DFT results

- Ga₄V₂Er in I4/mmm, no. 139: DFT (PBE) bulk elastic modulus 115 GPa
- ScF₃ in Cmmm, no. 65: r2SCAN+rVV10 bulk elastic modulus 24 GPa; vs measured: ScF3 (Pm-3m): bulk modulus 60 GPa (powder, high-pressure diffraction in silicone oil)
- AuNa₂ in I4/mcm, no. 140: r2SCAN+rVV10 bulk elastic modulus 28 GPa
- Ga₄Ir₄Y₃ in Immm, no. 71: r2SCAN meta-GGA bulk elastic modulus 136 GPa
- GaIr₄W₂V in Pmm2, no. 25: r2SCAN meta-GGA bulk elastic modulus 298 GPa
- CdRa₂As₂ in Cmc2₁, no. 36: r2SCAN+rVV10 bulk elastic modulus 37 GPa
- Zn₂Pd₂Sr in I4/mmm, no. 139: r2SCAN+rVV10 bulk elastic modulus 85 GPa
- Ti₂B₂C in P6₃/mmc, no. 194: r2SCAN meta-GGA bulk elastic modulus 255 GPa
- ZnLi₂Si in P6₃/mmc, no. 194: r2SCAN meta-GGA bulk elastic modulus 50 GPa
- CeRa₂O₄ in I4/mmm, no. 139: r2SCAN meta-GGA bulk elastic modulus 92 GPa
- LaCsS₂ in R3̄m, no. 166: r2SCAN meta-GGA bulk elastic modulus 39 GPa
- HoAu in Cmcm: DFT (PBE) bulk elastic modulus 85 GPa